Computed values

Q: What does the study of a defect in HSE06 (on r2SCAN's structures) give for a F-for-O substitution (FO) in tetrapotassium orthosilicate (C2/c)?
A: The donor ionization energy (HSE06) is 0.50 eV, the HSE06 defect acceptor level above the VBM is 4.09 eV and the depth of the deepest CTL from the closest band edge (HSE06 hybrid functional) is 0.50 eV.

Q: What does DFT (PBEsol) give for magnesium thioaluminate (Fd3̄m)?
A: The calculated electronic band gap is 2.43 eV.
Measurements on MgAl2S4 (Pnma) find an optical gap of 4.33 eV (at 13 K, by optical absorption, on a single crystal).